Within vdW-DF3-opt1, Sn₂SeTe [Pmn2₁] is found to have a calculated smallest direct gap of 0.577 eV.
Within vdW-DF2, CaMoO₃ [I4/mcm] is found to have a density of states within about 0.4 eV of the Fermi level of 0.580 states/eV per atom.
As measured, CuCN (phase not stated) has a formation enthalpy of 95 kJ/mol (298 K). CuCN (copper(I) cyanide) [P6mm] was studied in PET-MAD-S 1.6+D3(BJ) (machine-learned potential) (remark: doubtful: it relaxed to a cell whose proportions differ from the given one's by over 8%), where its formation energy equals 0.3 eV/atom.
Within r²SCAN+D3(BJ), TiZrS₂Se₂ [C2/m] is found to have a formation energy of -1.5 eV/atom.
InMn₂Rh₃ [P4/mmm] (-0.8% uniaxial strain along [001]) was studied in BLYP, where its density of states within about 0.2 eV of the Fermi level equals 0.630 states/eV per atom, its spin polarisation near the Fermi level equals 70.68 % and its largest spin moment on one atom equals 3.409 μB.
CoNb₂O₆ (cobalt niobate) [C2/m] was studied in LDA+U, where its largest spin moment on one atom equals 2.678 μB.
Within r²SCAN+rVV10, TiPtS₂Se₂ [P-3m1] (-0.75% biaxial strain in the (11-20) plane) is found to have a lattice constant a of 3.555 Å, a lattice constant c of 11.23 Å, a density of 6.249 g/cm³, a mean distance to the nearest neighbour of 2.466 Å, a shortest distance from Pt to its first shell of neighbours of 2.480 Å and a longest distance from Pt to its first shell of neighbours of 2.484 Å.
Measurements on LaSb (Fm-3m) find a formation enthalpy of -261.1 kJ/mol (300 K, direct-reaction isoperibol calorimetry). B1 lanthanum antimonide was studied in BLYP, where its formation energy equals -1.3 eV/atom.